Simulation summary

crystal & space group & case & functional & result & experiment \\
\hline
NbIBr3 & Cc, no. 9 & - & r2SCAN+D4 & formation enthalpy -0.89 eV per atom & - \\
alpha-zirconium chloronitride & - & - & rev-vdW-DF2 & net magnetic moment μ 0.00 μB per atom & - \\
Ni12P5 & I4/m, no. 87 & - & PBE & atomic volume 11.1 Å3/atom & volume 11.15 Å³/atom (diffraction) \\
α-aluminum trihydride & - & - & r²SCAN & theoretical density 1.49 g/cm^3; energy above the lowest-energy combination of other phases -50 meV/atom; cohesive energy (E_coh) 2.72 eV per atom & density 1.477 g/cm³ (α), cohesive energy 2.67 eV per atom \\
PbWO4 & Cmc21 & - & r2SCANh & calculated min. direct gap 2.79 eV; theoretical density 9.12 g/cm^3; energy above the lowest-energy combination of other phases 67 meV/atom & PbWO4 (I41/a): band gap 4.7 eV (thermoluminescence and photocurrent), density 8.24 g/cm³ \\
Rb2MnCl4 & I4/mmm & - & r2SCAN+rVV10 & atomic volume 28.7 Å3/atom & volume 29.40 Å³/atom (diffraction) \\
CsPaS3 & Pm-3m, no. 221 & element: Cs & PBEsol, harmonic & single-axis r.m.s. vibration amplitude of cesium at 298 K calculated with the PBEsol functional 0.137 angstrom & - \\
La2CuFeO6 & R-3, no. 148 & - & r2SCAN+U & theoretical density 6.94 g/cm^3; energy above the lowest-energy combination of other phases -6 meV/atom & - \\